Simulation summary

At the r²SCAN+rVV10 level, RbTl3(TeO3)2 in P63/m shows a largest Brillouin scattering figure of merit n⁷p²/ρv of 664.5 10⁻⁹ m² s/kg, an orientation-averaged dn/dp of 54.86 10⁻³ per GPa, a stress-optical constant C_max of 51.8 per TPa and a maximum acousto-optical figure of merit n⁶p²/(ρv³) for longitudinal sound waves of 201.43 10⁻¹⁵ s³/kg.
At the PBEsol level, Ir2ZrMg in Fm-3m, No. 225 shows a phonon-limited resistivity along the most conductive direction at room temperature, including spin-orbit coupling of 11.58 uOhm cm, a resistivity anisotropy ρ_max/ρ_min with SOC of 1, an electrical resistivity due to phonon scattering at 77 K in the Ziman approximation, with spin-orbit interaction of 2.01 uOhm cm, a phonon-limited (1/ρ)(dρ/dT) at room temperature (with SOC) of 0.358 % per K, a Drude electron collision time at room temperature with spin-orbit effects included of 142.9 fs and a ħω_p (PBEsol+SOC) of 1.72 eV.
At the HSE06 level, Hf2SnN4 in Fd-3m shows a volume of 13.2 Å^3/atom.
At the HSE06 level, TiLi6Si2O9 in Cmc21, No. 36 shows a calculated band gap of 5.39 eV.
At the PBEsol level, Pd3Mg3GeSb2 in Imm2, No. 44 shows a D_calc of 6.62 g/cm3 and a density of states at the Fermi level of 0.41 per eV per atom.
According to Boltzmann equation in r²SCAN, MgY2BaO5 in Immm, No. 71 has a coherence fraction κC/(κP + κC) at room temperature from r2SCAN BTE calculations of 13 %, a mean phonon thermal conductivity at room temperature calculated with the r2SCAN functional of 3.9 W m-1 K-1, a lattice thermal conductivity anisotropy ratio κ_max/κ_min at room temperature (BTE, r2SCAN) of 1.52, a lattice contribution to the thermal conductivity along the least conducting axis at room temperature, calculated by solving the BTE with the r²SCAN functional of 3.09 W m-1 K-1 and an average phonon broadening relative to mode frequency at room temperature from the BTE with the r2SCAN functional of 3.9 %.
At the r2SCAN level, thorium disilicide in P6/mmm, No. 191 shows a volume of 20.4 Å^3/atom. In experiments on it, the volume is 19.35 Å³/atom (diffraction).
According to r2SCAN, LiMgPt2Sb2 in P-4m2 has a net spin moment of 0.00 μ_B/atom.
At the r²SCAN+rVV10 level, Ra3Pb2Se2 in R-3m shows a formation enthalpy of -1.52 eV atom⁻¹.
According to r2SCAN, Hf2Sc2O7 in Amm2, No. 38 has a calculated Kane energy at the minimum direct band gap of 0.02 eV.
At the PBEsol, of the electrons alone, at long wavelengths level, scheelite-type samarium vanadate shows an index of refraction of 2.240 and a Δn of 0.093.
According to HSE06, Rb2P2S6 in Immm, No. 71 has a calculated band gap of 2.74 eV.
According to r2SCAN, ZnRb2Te2 in Pmmn, No. 59 has an optical dielectric constant of 4.54.
At the HSE06 level, zavaritskite (BiOF) in P4/nmm shows an optical dielectric constant of 4.31, a min ω_opt(Γ) of -54 1/cm and a highest phonon frequency at Γ with the non-analytical term correction of 598 1/cm.
According to r2SCAN, Bi3TlLi2F16 in P-4, No. 81 has a formation enthalpy of -2.42 eV atom⁻¹.
At the r2SCAN level, Pd2As in P-62m, No. 189 shows a net spin moment of 0.00 μ_B/atom.
At the r2SCAN level, SrPo2 in I4/mcm, No. 140 shows a formation enthalpy of -1.13 eV atom⁻¹.
At the derived from a calculation of effective masses (r²SCAN on HSE06+D3's structure, without spin-orbit coupling) level, rhombohedral molybdenum disulfide shows a mean in-plane me* (r²SCAN) of 0.69 m0.
At the HSE06 level, aluminum carbide in Fd-3m, No. 227 shows a volume of 11.1 Å^3/atom. As measured, Al4C3 (R3m) has a volume of 11.39 Å³/atom (diffraction).
At the r2SCAN level, LuRa2AsO6 in Fm-3m, No. 225 shows a formation enthalpy of -2.72 eV atom⁻¹.
At the r²SCAN+rVV10 level, TeO2 in P212121 shows a calculated minimum direct band gap of 3.53 eV. When TeO2 (alpha-TeO2 (paratellurite), P41212) is measured, the smallest direct gap is 3.79 eV (powder, diffuse reflectance spectroscopy).
According to r2SCAN, ScGeH in Cmcm, No. 63 has an Allen-Dynes logarithmic average frequency ωln calculated with the r2SCAN functional of 25.2 meV, a London magnetic penetration depth of the defect-free crystal from r2SCAN of 65 nm, a clean-limit coherence length (r2SCAN) of 1105 nm and a twice the first moment of the Eliashberg function α²F(ω) in r2SCAN of 938 meV².
According to r2SCAN, Ba3NaS3Cl in R3m, No. 160 has a D_calc of 3.57 g/cm3, an energy relative to competing phases of 71 meV per atom and a cohesive energy of the solid of 4.43 eV atom⁻¹.
According to r2SCAN, AlBO3 in R-3c has a formation enthalpy of -1.96 eV atom⁻¹.
At the r2SCAN level, ThPaPt2 in P21/c shows a D_calc of 15.08 g/cm3, an energy relative to competing phases of 40 meV per atom, a cohesive energy of the solid of 7.02 eV atom⁻¹ and a density of states at the Fermi level of 1.11 per eV per atom.
At the r²SCAN, for the best-conducting or the mean polarisation level, Ti7Hf3Sc2N12 in Cmmm, No. 65 shows a lowest plasmon energy (best-conducting or mean polarization) of 2.54 eV.
At the r2SCAN level, silver aluminum sulfide in P-4m2, No. 115 shows an ε∞ (r2SCAN) of 5.26.
According to r2SCAN, TaGa3 in I4/mmm (species: O2) has an energy release (−ΔE) on reactive uptake of O2 of 7.99 eV per molecule and a relative mass taken up as O2 in the first step of 10.3 %.
At the r2SCAN level, KTl2AlF6 in Fm-3m (remark: without LO-TO splitting) shows a top zone-centre optical mode of 578 1/cm.
According to PBEsol, ZnHgPt2 in P4/mmm, No. 123 has a resistivity ρ at 300 K of 4.2 uOhm cm.
According to PBEsol, Ag2Na2Br3Cl in P4/mmm, No. 123 has a volume of 23.2 Å^3/atom.
According to r2SCAN, CuNb10Ti in P4mm, No. 99 has an Allen-Dynes logarithmic average frequency ωln calculated with the r2SCAN functional of 12.4 meV, a London magnetic penetration depth of the defect-free crystal from r2SCAN of 55 nm, a clean-limit coherence length (r2SCAN) of 11 nm, a spread of SC gap Δ(k) over the FS, r2SCAN of 27 %, a twice the first moment of the Eliashberg function α²F(ω) in r2SCAN of 385 meV² and a thermodynamic critical field Hc at 0 K of 370 mT.